First-principles data

* HfS3 (space group P21/m, monoclinic), +3% strain applied along the [010] axis: rVV10 volume 21 Å³/atom
* BeNaP (space group P-6m2, hexagonal): PET-OMAD-S (machine-learned potential) volume 17 Å³/atom
* SiO2 (space group Pna21, orthorhombic): rigid-ion Morse (force field) (remark: doubtful) volume 15 Å³/atom [lab value: SiO2 (P3221): volume = 12.56 Å³/atom (298 K, diffraction)]
* Li2In2STe3 (space group C2): DFT-r2SCAN volume 30 Å³/atom
* SnCd3Te4 (space group I-42m, tetragonal): PET-OMat-S (machine-learned potential) volume 39 Å³/atom
* Sn3PbSe4 (space group Cmmm, orthorhombic): PET-OMat-S (machine-learned potential) volume 28 Å³/atom
* Hf2Sb (space group I4/mmm, tetragonal): DFT-r2SCAN volume 22 Å³/atom
* AuSO4 (space group I-4): MACE-MPA-0 (machine-learned potential) volume 15 Å³/atom [lab value: AuSO4 (Pbca): volume = 14.71 Å³/atom (diffraction)]
* MgYAu4 (space group F-43m): DFT-HSE06 volume 20 Å³/atom
* B2 AlNi: CHGNet 0.3.0 (machine-learned potential) volume 12 Å³/atom [lab value: volume = 11.96 Å³/atom (diffraction)]
* BiLaNa2TeS3 (space group Pm, monoclinic), +1% strain applied along the [001] axis: MACE-MPA-0+D3(BJ) (machine-learned potential) volume 26 Å³/atom
* V2Fe (space group Fddd): DFT-HSE06 volume 12 Å³/atom